HSE06 gives CaZrN2 in R-3m a calculated smallest direct gap of 2.125 eV. HSE06 predicts that PbSi$_{5}$C$_{6}$ in Pmm2, No. 25 has a calculated smallest direct gap of 1.547 eV. HSE06 predicts that Mg$_{2}$SrK$_{2}$S$_{4}$ in C2/m, No. 12 has a calculated smallest direct gap of 3.634 eV. PBEsol predicts that Sn$_{2}$ZnMgP$_{3}$Sb in P1, No. 1 has a calculated smallest direct gap of 0.459 eV. HSE06 gives InCuMg$_{2}$S$_{4}$ in I-42m, No. 121 a calculated smallest direct gap of 2.427 eV. HSE06 gives Hg$_{2}$BeSe$_{2}$Te in Imm2, No. 44 a calculated smallest direct gap of 0.856 eV and a hole mass (harmonic mean over directions) of 0.165 m_e. HSE06 predicts that ordered BeSe$_{0.5}$Te$_{0.5}$ in I-42d, No. 122 (+2.25% (100) biaxial strain, out-of-plane dimension fixed) has a calculated smallest direct gap of 3.106 eV. HSE06 predicts that ordered Sc$_{0.2}$Al$_{0.8}$N in I-4m2, No. 119 (-2.25% axial strain along [100] at fixed cross-section) has a calculated smallest direct gap of 3.729 eV. In experiments on Sc0.2Al0.8N (wurtzite, P63mc), the band gap is 5.4 eV (film, optical absorption).